{"compound": "TaTe3Se", "space_group": "Ama2", "method": "SevenNet-l3i5 (machine-learned potential)", "compression modulus [GPa]": 22}
{"compound": "TiNbNi2Cd2", "space_group": "P-3m1", "method": "PET-OMat-S (machine-learned potential)", "formation energy from the elements [eV atom⁻¹]": -0.01}
{"compound": "B1 CdO", "system": "under biaxial strain of +2% in the (001) plane", "method": "v2-sregTM", "DOS near E_F (about ±0.2 eV) [states/eV per atom]": 0.165, "mean magnitude of the group velocity on the Fermi surface [10⁵ m/s]": 2.145}
{"compound": "Zn7STe6", "space_group": "I-4m2", "method": "PBEsol", "cell volume per atom [A^3/atom]": 26.6}
{"compound": "Fe5Ge2", "space_group": "Ibam", "system": "under biaxial strain of +2% in the (001) plane", "method": "HSE06", "DOS near E_F (about ±0.4 eV) [states/eV per atom]": 0.366, "spin polarization near the Fermi level [%]": -30.84, "largest local spin magnetic moment μ_spin [μ_B]": 2.951}
{"compound": "V5MnFe4", "space_group": "P4/mmm", "method": "PBEsol+DMFT", "maximum dynamically screened moment of a d shell in the paramagnetic state [μ_B]": 0.989, "largest unscreened (instantaneous) d-shell local moment [μ_B]": 2.009, "QP mass enhancement": 2.131}
{"compound": "Ga7P2Bi4Sb", "space_group": "R3m", "method": "HLE17", "calculated band gap E_g [eV]": 0.00}
{"compound": "Ni7Zn3", "space_group": "C2/m", "method": "BEEF-vdW", "magnetic moment [μB/atom]": 0.18}
{"compound": "Mn5Co2Ni5", "space_group": "C2/m", "method": "PBEsol", "remark": "doubtful", "crystallographic density D_x [g/cm^3]": 8.744, "mean distance to the closest neighbouring atom [Å]": 2.430, "cell length a [Å]": 10.69, "cell length b [Å]": 3.569, "lattice constant c [Å]": 7.671, "lattice angle β of the conventional cell [°]": 117.1}
{"compound": "ScHfAu4Si2", "space_group": "Amm2", "method": "PBEsol", "DOS near E_F (about ±0.2 eV) [states/eV per atom]": 0.311, "Hill shear modulus [GPa]": 46.86, "Young's modulus (Voigt–Reuss–Hill average) [GPa]": 127.7, "Voigt-Reuss-Hill Poisson ratio ν_VRH": 0.362, "isotropic aggregate V_P [km/s]": 4.091, "v_t (polycrystal) [km/s]": 1.902}
{"compound": "Ba2MnB2O6", "space_group": "C2/m", "system": "spins alternating (010) planes", "method": "vdW-DF-cx", "largest local spin magnetic moment μ_spin [μ_B]": 4.548}
{"compound": "Si3H10Cl2N2O4", "space_group": "P-1", "method": "rVV10", "lowest Γ-point phonon frequency excluding acoustic modes (imaginary reported as negative) [cm⁻¹]": 17.22}
{"compound": "WMo2Co2", "space_group": "I4mm", "method": "WC", "magnetic moment [μB/atom]": 0.36}
{"compound": "SrTiV2O8", "space_group": "P-3", "system": "with the lattice vectors of SrGeV2O8", "method": "r2SCAN", "calculated direct band gap [eV]": 3.221}
{"compound": "C4H6I2N2Zn", "space_group": "Cmcm", "system": "under an applied pressure of 8 GPa", "method": "GLLB-SC", "remark": "doubtful", "hole conductivity effective mass (directional harmonic mean) [m_e]": 0.597}
{"compound": "AgSc2CSn", "space_group": "P4/mmm", "system": "with the lattice vectors of MgSc2CSn", "method": "r2SCAN", "DOS near E_F (about ±0.2 eV) [states/eV per atom]": 0.372, "Hill shear modulus [GPa]": 57.13, "Young's modulus (Voigt–Reuss–Hill average) [GPa]": 144.4, "single-crystal elastic constant C11 [GPa]": 196.6, "single-crystal elastic constant C12 [GPa]": 48.96, "single-crystal elastic constant C13 [GPa]": 59.09}
{"compound": "ScRuC2", "space_group": "P4/nmm", "method": "PET-OMat-S (machine-learned potential)", "formation energy from the elements [eV atom⁻¹]": -0.14}
{"compound": "Sr5Cd", "space_group": "P4/mmm", "method": "HSE06", "lowest Γ-point phonon frequency excluding acoustic modes (imaginary reported as negative) [cm⁻¹]": 35.84}
{"compound": "TlCuF3", "space_group": "Pm-3m", "method": "r²SCAN+rVV10", "formation energy from the elements [eV atom⁻¹]": -1.90}
{"compound": "BaPbTi2O6", "space_group": "Pmm2", "method": "PBEsol", "cell volume per atom [A^3/atom]": 12.5}
{"compound": "Sr3Ta2TiO9", "space_group": "P-3m1", "method": "PBEsol+D3(BJ)-ATM", "compression modulus [GPa]": 196}
{"compound": "In4HgS3", "space_group": "P2/c", "method": "PBEsol", "DOS near E_F (about ±0.4 eV) [states/eV per atom]": 0.301}
{"compound": "CO2", "space_group": "Pa-3", "system": "under an applied pressure of 4 GPa", "measured": "CO2 (alpha-CO2 (cubic), Pa-3): highest zone-centre phonon 2344 cm⁻¹ (film, 65 K, infrared transmission spectroscopy)", "method": "LDA", "remark": "without LO-TO splitting", "maximum zone-center phonon frequency (no LO-TO splitting) [cm⁻¹]": 2432}
{"compound": "NiAl2Cu3", "space_group": "Pmmm", "method": "SevenNet-l3i5 (machine-learned potential)", "compression modulus [GPa]": 137}